Cl8 Li6 Zn1 (Fm-3m), neutral Cl vacancy (6-fold site), 30-atom supercell, referenced to the pure elements by PBEsol+D3 (remark: doubtful: it includes the strain energy of another functional's geometry) -> E_f 4.92 eV
NiO (nickel oxide) (R-3m), neutral O self-interstitial, O-rich environment, 28 atoms per supercell by PBE -> E_f 1.71 eV
rhombohedral germanium selenide (R3m) by HSE06 -> computed widest band gap in the vicinity of the Fermi level 0.347 eV, computed occupied-unoccupied gap 0.347 eV [experiment: GeSe (Pnma): band gap = 1.08 eV (powder, optical reflectance)]
Fe1 Mn1 Ni1 Pd1 (Pmm2), (110) surface plane, 8.5-Å-thick slab by LDA -> work function 4.74 eV
Au1 Co1 Pb4 (I422) by LDA -> electronic density of states near the Fermi level (within about 0.2 eV) 0.774 states/eV per atom
Li₃TaO₄ (lithium orthotantalate) (Pmn2₁), neutral Ta self-interstitial, 32-atom supercell, referenced to the pure elements by r²SCAN (remark: doubtful: it includes the strain energy of another functional's geometry) -> E_f 5.98 eV
AlTaO4 (C2/m), (100) surface, 17.4 Å film by PBEsol -> computed band gap 3.70 eV
Ge2 Si2 Ti1 Zr1 (C2), As-on-Si substitution (14-fold site), 1/12 substitution by r²SCAN -> electronic density of states near the Fermi level (within about 0.4 eV) 0.313 states/eV per atom
C1 Hf1 N1 Zr1 (P4/mmm), (110) surface plane, 9.2-Å-thick slab by PBE (remark: doubtful: it includes the strain energy of another functional's geometry) -> E_surf 1.47 J m-2
Mo3 S6 Se2 W1 (P3m1), Sb-on-Se substitution (next to 3 W), 1/6 substitution by PBE (remark: doubtful: the moment doesn't fit the electron count, so bands are partly filled on this k-mesh) -> total magnetization of the cell 0.851 Bohr magnetons, maximum atom-resolved spin moment 0.265 Bohr magnetons
AgReO4 (I41/a), (001) surface, 5.8 Å film by HSEsol -> ionisation energy 8.70 eV
Al1 Co1 Ni1 Ru1 (F-43m), neutral Al vacancy, 32-atom supercell, referenced to the pure elements by MS2 (remark: doubtful: it includes the strain energy of another functional's geometry) -> E_f 3.61 eV
C1 Hf2 N1 (R-3m), neutral Hf vacancy (next to 6 C), 32-atom supercell, referenced to the pure elements by PBE (remark: doubtful: it includes the strain energy of another functional's geometry) -> E_f 7.32 eV
S2 Se2 Te1 Zn5 (Imm2), (100) surface plane, 6.0-Å-thick slab by optB88-vdW (remark: doubtful: it includes the strain energy of another functional's geometry) -> E_surf 0.51 J m-2
Ge2 Ir1 Ni1 Pd2 (P4/nmm) by PBEsol -> electronic density of states near the Fermi level (within about 0.4 eV) 0.425 states/eV per atom, Hill shear modulus 41.73 GPa, modulus of elasticity (Hill average) 116.6 GPa, stiffness matrix element C11 232.0 GPa, stiffness matrix element C12 165.6 GPa, stiffness matrix element C13 151.8 GPa
Li2 Nb1 O6 Ta1 (R-3), (11-20) surface plane, 7.7-Å-thick slab by PBEsol -> ionisation energy 6.96 eV
Mg1 Se2 Zn1 (P3m1) by PBE (remark: doubtful: it includes the strain energy of another functional's geometry) -> E_form -0.93 eV per atom
As1 O4 P1 (Pnma) by LDA (remark: doubtful: it includes the strain energy of another functional's geometry) -> E_form -2.02 eV per atom
C1 Hf4 N1 (Cmmm), (100) surface plane, 11.4-Å-thick slab by PBE -> work function 3.58 eV
Hg3 Se1 Te4 Zn2 (R3m) by Stillinger-Weber (force field) -> Hill shear modulus 17.04 GPa, modulus of elasticity (Hill average) 45.77 GPa, stiffness matrix element C11 72.15 GPa, stiffness matrix element C12 37.12 GPa, stiffness matrix element C13 34.94 GPa, stiffness matrix element C33 77.83 GPa
bridgmanite (magnesium metasilicate), (001) surface plane, 4.7-Å-thick slab by rigid-ion Morse (force field) -> E_surf 1.76 J m-2
In4GaSb5 (Imm2) by PBEsol -> V/N 33.1 Å³/atom
Al1 Sc2 (P6₃/mmc), Ga-on-Al substitution, 1/12 substitution by PBE -> substitution energy E_sub -0.41 eV
trigonal cesium antimony bromide, Mg-on-Sb substitution, 25% Mg-doped by PBE (remark: doubtful) -> total magnetization of the cell 0.314 Bohr magnetons, maximum atom-resolved spin moment 0.029 Bohr magnetons
2H-gallium(II) sulfide, freestanding sheet, thickness 1 layer by PBE+D3(BJ) (remark: doubtful) -> electron effective mass 0.54 m0
Ga4 S2 Se1 Te1 (Cm) by MACE-MPA-0+D3(BJ) (machine-learned potential) -> V/N 24.2 Å³/atom
Al4 Cu1 Pt1 (I422), Zn-on-Al substitution, 1/16 substitution by PBE -> cell length a 6.138 Å, cell parameter along the c axis 4.986 Å, average bond length at the dopant site (15 nearest neighbors) 2.996 Å, atomic volume change ΔΩ/Ω0 -0.067 %
InBi (indium bismuthide) (P4/nmm), (001) surface plane, 4.9-Å-thick slab by PBEsol (remark: doubtful) -> electronic density of states near the Fermi level (within about 0.2 eV) 0.319 states/eV per atom
Si8 Ta3 Ti1 (C222), neutral Ta vacancy (10-fold site), cell size N_atoms = 24 by PBEsol -> electronic density of states near the Fermi level (within about 0.4 eV) 0.280 states/eV per atom
Ge1 Ni1 Pt1 Si1 (Pm) by optB88-vdW -> computed band gap 0.00 eV
C7 Si5 (P1) by r²SCAN -> electron effective mass 0.53 m0
W2SSe3 (Pmn21), neutral Se vacancy (site 2 of 3), 24-atom cell, from the pure elements by PET-MAD-S 1.6+D3(BJ) (machine-learned potential) -> E_f 3.33 eV